Simulation summary

* ordered ZnSe₀.₁₂₅Te₀.₈₇₅ (Pmm2): LAK electron effective mass 0.15 electron masses
* Cu2MnSiS3Se (Cm): HSE06 lattice constant a 7.730 Å, lattice constant b 7.700 Å, lattice constant c 6.485 Å, density 4.098 g/cm³, mean distance to the nearest neighbour 2.239 Å, β of the conventional cell 126.0 °
* CaF₂ (Fm-3m), -3% (110) biaxial strain: LDA volume 12 Å³ per atom; vs lab value: unstrained CaF2 (Fm-3m): volume 13.59 Å³/atom (diffraction)
* Cu₂ZnGeSe₃Te (Cm), keeping the Cu₂ZnSnSe₃Te lattice: PBEsol mean distance to the nearest neighbour 2.456 Å, mean distance from the Ge site to its 4 nearest neighbours 2.521 Å
* orthorhombic Bi₂Se₃ (Pnma), uniaxial strain ∥ [010]: -0.75%: r2SCAN hole mass (harmonic mean over directions) 0.571 m_e, energy relative to the unstrained cell 0.322 meV/atom, uniaxial stress, positive in tension -0.471 GPa; vs lab value: unstrained Bi2Se3 (R-3m): hole mass 0.12 m_e
* PuIr₃B₂ (P6/mmm): MGGAC magnetic moment 0.9 μB per atom
* Sc9In3N2 (P-3m1): HSE06 density of states within about 0.4 eV of the Fermi level 0.685 states/eV per atom
* C₆H₆O₇ (P2₁2₁2₁), external pressure of 0.5 GPa: DD-r2SCANH calculated smallest direct gap 8.965 eV
* MgB₄ (Pnma), (100) in-plane biaxial strain of +2.4%, no out-of-plane cell relaxation: HSE06 calculated band gap 0.7 eV
* ordered Hf₀.₂Zr₀.₈N (I4/mmm), +1.5% (110) biaxial strain: LDA (VWN) density of states within about 0.2 eV of the Fermi level 0.335 states/eV per atom
* RhCo₄ (I4/m): PBEsol+DMFT largest lasting moment of a d shell in the paramagnet 0.708 μB, largest instantaneous moment of a d shell 1.623 μB, mass enhancement of the quasiparticles 2.083
* Na3Cl2Br (P-3m1): PBEsol density 2.619 g/cm³, mean distance to the nearest neighbour 2.837 Å, lattice constant a 4.034 Å, lattice constant c 9.886 Å, mean distance from the Na site to its 6 nearest neighbours 2.854 Å